When TlKS (space group P3m1) is calculated with DFT-r2SCAN (remark: without LO-TO splitting), the highest-frequency Γ mode without LO–TO splitting is 217 cm^-1.
When CuNi3N (space group Pm-3m) is calculated with PBEsol+SOC, the near-Fermi-level density of states (DOS, window half-width ≈ 0.2 eV) is 0.990 states/eV per atom.
We ran DFT-r2SCAN on γ-tungstia and found that its unit-cell edge length a is 7.630 Å, its lattice parameter b is 7.398 Å, its c-axis length is 10.70 Å, its mass density is 7.149 g/cm3, its ⟨dNN⟩ is 1.789 Å and its lattice angle β of the conventional cell is 134.5 °. Experimentally, it has a = 7.297, b = 7.528, c = 7.68 Å (monoclinic, powder, P21/n setting, XRD Rietveld refinement, on the paper's own axes) and a density of 7.16 g/cm³ (specific gravity).
When ordered In0.5Al0.5P0.5As0.5 (space group Pmc21) is calculated with revTPSS (remark: doubtful: it includes the strain energy of another functional's geometry), the formation enthalpy is -0.3 eV per atom.
When Pd5Ru (space group P-62m) is calculated with DFT-r2SCAN (remark: without LO-TO splitting), the highest-frequency Γ mode without LO–TO splitting is 220 cm^-1.
When ordered Sc0.5In0.25Al0.25N (space group R-3m) (+2% uniaxial strain along [0001], other dimensions held) is calculated with PET-MAD-S 1.6 (machine-learned potential), the elastic strain energy is 5.979 meV/atom and the σ_uniaxial (tensile > 0) is 8.673 GPa.
We ran DFT-PBEsol on ZrYP2 (space group R-3m) and found that its lowest optical phonon frequency at Γ (imaginary shown as negative) is 148.8 cm^-1.
We ran GFN1-xTB (tight binding) on white tin (elemental tin) (+1.6% biaxial strain in the (100) plane) (remark: doubtful) and found that its elastic strain energy is -127.8 meV/atom and its average in-plane normal stress (+ tensile, − compressive) is -6.139 GPa.
We ran DFT-r2SCAN on half-Heusler PbPtZr and found that its formation enthalpy is -0.9 eV per atom.
When cubic MnZrF6 (space group Fm-3m) (-1% biaxial strain in the (001) plane) is calculated with PBE0, the cell volume per atom is 17 A^3/atom.
When CsCl-type ruthenium monosilicide (space group Pm-3m) (+1.12% shear strain between [110] and [001]) is calculated with DFT-PBEsol, the near-Fermi-level density of states (DOS, window half-width ≈ 0.2 eV) is 0.113 states/eV per atom, the elastic strain energy is 0.407 meV/atom and the shear stress τ is 0.975 GPa.
We ran TPSS on Y2GeSe (space group R-3m) and found that its near-Fermi-level density of states (DOS, window half-width ≈ 0.4 eV) is 0.258 states/eV per atom.